Zr12Au4C9Sb6(0001) surface in No. 162; DFT (r2SCAN); surface energy 0.13 J/m2
Sc6TeO12 in R-3, Mg on Sc's site; the study of a defect (r²SCAN, against HSE06's band edges, with one trapped carrier's self-interaction removed); defect's formation energy in mid-gap, under the growth that favours it 0.25 eV
NaTa(BO3)2(0001) surface in No. 148; DFT (r2SCAN); surface energy 0.40 J/m2
La5RhSb4 in No. 129; r²SCAN+rVV10; energy of formation -1.24 eV/atom
Zn24Se6S17 in No. 6; hybrid DFT (HSE06); calculated least direct gap 2.65 eV
monoclinic Cu2SiS3(010) surface, against: water; r²SCAN+rVV10; semilocal ionisation energy 5.37 eV; semilocal electron affinity 3.72 eV
Na3LiMo6Se8 in No. 2; DFT (r2SCAN); density 5.87 g/cm³; energy above competing phases -7 meV/atom; cohesive energy 4.14 eV/atom
Sr3P2H4 in No. 12; r²SCAN+rVV10; volume 19.4 Å³/atom
Be2GeSiN4 in No. 7; DFT (r2SCAN); bulk modulus 217 GPa
Lu6Nb3C8 in No. 162; DFT (r2SCAN); bulk modulus 172 GPa
Hf2TiW3 in P63/mmc, (21-30) surface; DFT (r2SCAN); work function 3.74 eV
rubidium zinc bromide(10-1) surface in No. 11; DFT (r2SCAN); ionization energy 5.99 eV
Zr8Ge8Sb2AsTe5 in No. 25; DFT (r2SCAN); bulk modulus 50 GPa
YFe11Si in No. 129; DFT (r2SCAN); energy of formation -0.11 eV/atom
RbGaGe in P4/nmm; r²SCAN+rVV10; energy of formation -0.20 eV/atom
sodium metabismuthate in No. 201; DFT (r2SCAN); bulk modulus 56 GPa
W2Ir2C(0001) surface in No. 194, slab: large; DFT (r2SCAN); adsorption energy of F by r2SCAN -0.28 eV
Hf7B10N2 in No. 187; DFT (r2SCAN); volume 10.3 Å³/atom
KPb2BiSe2S2 in No. 166; r²SCAN+rVV10; net moment 0.00 μB/atom
Ta3SbO9 in No. 62; DFT (r2SCAN); energy of formation -2.73 eV/atom
ThNH in No. 166; DFT (r2SCAN); bulk modulus 114 GPa
NaTa7Nb2C9 in No. 1; DFT (r2SCAN); shear modulus 182 GPa; Young's modulus 438 GPa
Ba2LaIn4B4N4 in No. 156; DFT (r2SCAN); density 5.03 g/cm³; cohesive energy 5.06 eV/atom; states at Fermi level 0.24 per eV per atom
LiNiAu6 in No. 47; DFT (r2SCAN) (remark: the magnetic order is undecided); largest atomic moment 0.86 μB; magnetisation 0.02 T; size of the spin polarisation at Fermi level 2 %; lead of parallel spins over the best other order -16 meV per magnetic atom
BaMo6O12 in R-3, (10-11) surface; DFT (r2SCAN); adsorption energy of whole H2 in r2SCAN -0.19 eV
Ta2GaC MAX phase in P63/mmc; DFT (r2SCAN); energy of formation -0.58 eV/atom
gallium(III) iodide in No. 36; DFT (r2SCAN); energy of formation -0.56 eV/atom; vs expt.: GaI3 (P21/c): formation enthalpy = -239 kJ/mol (at 298 K)
WMn2B4 in No. 71; DFT (r2SCAN); largest atomic moment 2.16 μB; magnetisation 0.82 T; size of the spin polarisation at Fermi level 29 %; lead of parallel spins over the best other order 19 meV per magnetic atom
K2Nb6P3S6 in P-62m; DFT (r2SCAN); volume 19.6 Å³/atom
Zn2Ti3O8 in No. 186; DFT (r2SCAN); energy of formation -2.78 eV/atom
gallium mononitride(111) surface in No. 223; DFT (r2SCAN); surface energy 1.34 J/m2
YCu6Au6(013) surface in No. 71; DFT (r2SCAN); surface energy 1.24 J/m2